First-principles data

| compound | space group | system | theory | result | experiment |
|---|---|---|---|---|---|
| ZnSnSSe | - | atomically thin sheet | HSE06 | calculated widest band gap in the vicinity of the Fermi level 2.539 eV; calculated HOMO-LUMO gap 2.539 eV | - |
| SnCaSr₂Te₄ | P2/m, monoclinic | neutral missing Sr atom (site 1 of 2), periodic cell with 32 atoms | HSE06 | calculated widest band gap in the vicinity of the Fermi level 1.874 eV; calculated HOMO-LUMO gap 0.123 eV; net spin magnetic moment per cell 0.000 μ_B; maximum spin magnetic moment on a single atom 0.000 μ_B | - |
| TeO₂ (tellurium dioxide) | Ima2, orthorhombic | - | HISS | calculated widest band gap in the vicinity of the Fermi level 4.281 eV; calculated HOMO-LUMO gap 4.281 eV | TeO2 (P41212): band gap = 3.58 eV (powder, 295 K, diffuse reflectance) |
| Zn₂CdMg₃Te₆ | P1, triclinic | S dopant on a Te site (site 5 of 6), substituted fraction x = 1/24 | DD-RSH-CAM | calculated widest band gap in the vicinity of the Fermi level 2.776 eV; calculated HOMO-LUMO gap 2.776 eV | - |